Computed values

Mg₅Ag₆In [Immm] by HISS → DOS within ~0.4 eV of E_F 0.227 states/eV per atom
PbBi₂Te₂Se₂ [P2/m], ε_[100] = -1.5%, uniaxial by rev-vdW-DF2 → average volume per atom 31.9 Å³ per atom
C₁₄H₉I [Pnma], under 6 GPa pressure by vdW-DF3-opt1 → average volume per atom 8.8 Å³ per atom; vs experiment: C14H9I (Pnma) at ambient pressure: volume = 11.48 Å³/atom (293 K, diffraction)
ludlockite PbFe₄As₁₀O₂₂ by HSE06 (remark: not the ground state) → net magnetization 0.54 Bohr magnetons per atom
NaHTe [P2₁/m] by BEEF-vdW (remark: doubtful) → electron band mass 0.54 m0
RhSBr [P3m1] by rev-vdW-DF2 → calculated energy band gap 0.70 eV
NbRu₅C₄ [P4/mmm] by r2SCAN → average volume per atom 11.0 Å³ per atom
Ga₂O₃ [Pnma], ε_[100] = +2.25%, uniaxial by r2SCAN+D3(BJ) → longest Ga–neighbour distance in the first coordination sphere 1.985 Å, average transverse strain -0.677 %
Sn₃O₄ [P2₁/c], +3% equibiaxial strain in (100), other strain components zero by HSE06 → calculated energy band gap 2.80 eV; vs experiment: Sn3O4 (P21/c): band gap = 2.61 eV (nanostructure, diffuse reflectance)
Re₃Co [P6₃/mmc], keeping the Mn₃Co lattice by r2SCAN → mean nearest-neighbour distance 2.405 Å, ⟨d_NN⟩ (Re site, 12-fold coordination) 2.439 Å
Ta₅Ti₃ [Im3̄m] by EAM (force field) → bulk modulus B 153 GPa
Cu₃AsTe₄ [Pmn2₁], biaxial ε_∥ = -1.5%, (001) plane by r2SCAN → lattice parameter along the a axis 8.294 Å, unit-cell parameter b 7.122 Å, lattice parameter c 7.024 Å, density 6.211 g/cm³, mean nearest-neighbour distance 2.537 Å, shortest bond length from Te to its first coordination sphere 2.512 Å
WMoSi₄C₆ [P3m1] by r2SCAN → formation energy from the elements 0.05 eV atom⁻¹
Hg₂MgSeTe₂ [P3m1] by vdW-DF3-opt2 → bulk modulus B 39 GPa
infinite-layer SrCuO₂, under 8 GPa pressure by LDA → DOS within ~0.2 eV of E_F 0.175 states/eV per atom, average band velocity magnitude at E_F 6.799 10⁵ m/s
V₆RuCo [Pm3̄], ε_[001] = -0.5%, uniaxial by PBEsol → DOS within ~0.2 eV of E_F 0.878 states/eV per atom, strain energy 0.378 meV/atom, uniaxial stress σ (positive in tension) -1.769 GPa